Simulation summary

Mg3WN4 in No. 31; r2SCAN+rVV10; average volume per atom 13 A^3/atom
W3Re in Cmmm; r2SCAN meta-GGA; average volume per atom 16 A^3/atom
NaMo2O5 in No. 2; r2SCAN meta-GGA; average volume per atom 12 A^3/atom
CdZn3In2Al2As4S4 in No. 1; DFT-LDA; average volume per atom 22 A^3/atom
Pb4Nb3Se6 in No. 157; r2SCAN+rVV10; average volume per atom 26 A^3/atom
Rb2Ca8Si3As2 in No. 166; r2SCAN meta-GGA; average volume per atom 33 A^3/atom
Li6Ga5N7 in R3m; r2SCAN meta-GGA; average volume per atom 10 A^3/atom
dicalcium ferrite in No. 46; r2SCAN meta-GGA; average volume per atom 12 A^3/atom; vs measured: Ca2Fe2O5 (Pnma): volume 12.40 Å³/atom (diffraction)
Ti2CN in No. 227; r2SCAN meta-GGA; average volume per atom 10 A^3/atom
Ba24Ca24Mg23Si3P46 in Cm; LAK; average volume per atom 27 A^3/atom
TlAgTe2 in No. 129; r2SCAN+rVV10; average volume per atom 29 A^3/atom; vs measured: TlAgTe2 (I-4m2): volume 29.23 Å³/atom (diffraction)
Ge18AsN23 in Pm; HSE06 hybrid DFT; average volume per atom 13 A^3/atom
Hf5O9S in No. 14; r2SCAN meta-GGA; average volume per atom 12 A^3/atom
Ba4Cu2MgScO5TeSeF in No. 129; HSE06+D3; average volume per atom 17 A^3/atom
AcZrO2N in Pnma; DFT (PBEsol); average volume per atom 14 A^3/atom
PaNiAs in No. 187; r2SCAN meta-GGA; average volume per atom 18 A^3/atom